Fr4Zn2Cd2SbAs3 [Imm2] by LC-ωPBE => computed electronic band gap 3.92 eV
CsTiSeS2(100) slab [P-1], 10.8-Å-thick slab by HSEsol+SOC => CBM depth below vacuum 3.61 eV
Mo4S2Se3Te3 [P1], neutral molybdenum-site vacancy (V_Mo) (next to 2 S, 1 Se and 3 Te), 24-site supercell, all Δμ = 0 relative to the elemental phases by r²SCAN+rVV10 => formation energy 4.07 eV
MnFe3PtNi3(110) slab [P4mm], 3.7-Å-thick slab by HSE06 => net spin moment 2.20 μ_B/atom
Co3CuAl2 [P4mm], (110) surface, 5.9 Å film by PBEsol => specific surface energy 2.11 J/m^2
SrLaAu3 [Cmcm] by PET-MAD-S 1.6 (machine-learned potential) => shear modulus (VRH average) 19.69 GPa, modulus of elasticity (Hill average) 52.92 GPa, isotropic Poisson ratio (VRH) 0.344, longitudinal sound velocity v_l (polycrystalline) 2.859 km s⁻¹, shear sound speed (polycrystalline) 1.394 km s⁻¹, Debye temperature from elastic constants 155.8 K
Zn8S6TeSe [Pm] by SevenNet-0 (machine-learned potential) => B_0 64 GPa
SrAu4Sn [F-43m], potassium at the strontium position (K_Sr), 1 out of 4 by r2SCAN => unit-cell edge length a 8.021 angstrom, average distance from the dopant site to its 16 nearest neighbors 3.358 angstrom, relative change in mean atomic volume -0.078 %
GaAl4P2Sb3 [Imm2], neutral antimony-site vacancy (V_Sb) (next to 4 Al), 30-site supercell, all Δμ = 0 relative to the elemental phases by SCAN+rVV10 (remark: doubtful: it includes the strain energy of another functional's geometry) => formation energy 3.50 eV
LaCrAs2(11-20) slab [R-3m], 6.0-Å-thick slab by WC => density of states within about 0.2 eV of the Fermi energy 0.677 states/eV per atom, DOS spin polarization near E_F 55.65 %, highest spin moment of any atom 3.712 Bohr magnetons
AgZn2Ga [R3m] by TM => density of states within about 0.2 eV of the Fermi energy 0.277 states/eV per atom, Fermi velocity averaged over the Fermi surface 9.885 10⁵ m/s
Sc5CSe4 [I4/m], chlorine at the selenium position (Cl_Se), 1 out of 12 by r2SCAN => unit-cell edge length a 8.464 angstrom, unit-cell parameter c 5.294 angstrom, average distance from the dopant site to its 6 nearest neighbors 2.820 angstrom, relative change in mean atomic volume -0.336 %
Ag3Cu4 [R-3m] by EAM (force field) (remark: without LO-TO splitting) => highest phonon wavenumber at q = 0 (without LO–TO splitting) 256 cm-1
Mg2SeI2, sheet by r2SCAN => ionization potential 6.49 eV
Mg2Cd3Te5 [Cm], Hg substituting for Cd (site 1 of 2), 1 in 9 by r2SCAN => computed maximum bandgap in the neighbourhood of the Fermi energy 1.691 eV, computed ε(lowest unoccupied) − ε(highest occupied) 1.691 eV; vs measured: Cd0.6Mg0.4Te (alloy, F-43m): band gap 2.35 eV (film, 5 K)
Na4H8InBO8Cl2 [P-4m2] by PBEsol => formation energy from the elements -1.53 eV/atom
Ga3AlB4N8 [Cm], neutral gallium-on-boron antisite defect (Ga_B) (site 2 of 3), 32-atom supercell by r²SCAN+rVV10 => computed maximum bandgap in the neighbourhood of the Fermi energy 2.527 eV, computed ε(lowest unoccupied) − ε(highest occupied) 2.527 eV
Mg2AgGaSe3S [Cm] by r2SCAN => CBM effective mass 0.19 m0
BaZn2AsSb [P4/nmm] by r²SCAN+SOC => density of states within about 0.2 eV of the Fermi energy 0.241 states/eV per atom
Cs2AgNbS4 [Fddd] by HSE06 => unit-cell edge length a 6.003 angstrom, b-axis length 14.47 angstrom, unit-cell parameter c 25.09 angstrom, volumetric mass density 3.626 g/cc, mean NN distance 2.651 angstrom, shortest interatomic distance 2.284 angstrom; vs measured: a = 5.947, b = 14.09, c = 24.605 Å (diffraction, on the paper's own axes)
Fe3Ir8, (100) surface slab, thickness ≈ 8 Å, indexed as {510} in the underlying cubic cell by HSEsol => computed electronic band gap 0.00 eV
Si55PC8 [Cm] by MS1 => density of states within about 0.4 eV of the Fermi energy 0.090 states/eV per atom
Zr2TiGa2(101) slab [P4/mbm], 9.9-Å-thick slab by r2SCAN => density of states within about 0.2 eV of the Fermi energy 0.635 states/eV per atom, DOS spin polarization near E_F -0.78 %, highest spin moment of any atom 1.371 Bohr magnetons
TaIrSi [Pnma], (110) surface, 8.1 Å film by r2SCAN => vacuum work function 4.53 eV
Cd5S3Se2 [C2], neutral selenium-on-sulfur antisite defect (Se_S) (site 1 of 2), 30-site supercell, all Δμ = 0 relative to the elemental phases by r2SCAN => formation energy 0.14 eV
NaSrAs [F-43m], neutral lithium in an interstitial position (Li_i), 24-site supercell, all Δμ = 0 relative to the elemental phases by SevenNet-0 (machine-learned potential) => formation energy -0.09 eV
Y2O2BrI [P4mm] by r²SCAN+D3(BJ)-ATM => formation energy from the elements -3.26 eV/atom
Ca3Cu2O5(010) slab [Immm], 3.8-Å-thick slab by r2SCAN => CBM depth below vacuum 4.06 eV
SnS2 (tin disulfide), freestanding sheet by r2SCAN => unit-cell edge length a 3.670 angstrom, mean NN distance 2.574 angstrom, thickness d from the bottommost to the topmost atom 2.925 angstrom, avg. distance from S to its 3 NNs 2.574 angstrom
Y6SiTe3S2 [C2/m], neutral silicon-on-tellurium antisite defect (Si_Te) (site 2 of 2), 36-site supercell, all Δμ = 0 relative to the elemental phases by PBEsol => formation energy 1.53 eV
CoGaGe [F-43m], (110) surface, 9.8 Å film by HSE06 => computed electronic band gap 0.00 eV
Sc4Zr5 [I4/mmm] by mBEEF => density of states within about 0.2 eV of the Fermi energy 1.298 states/eV per atom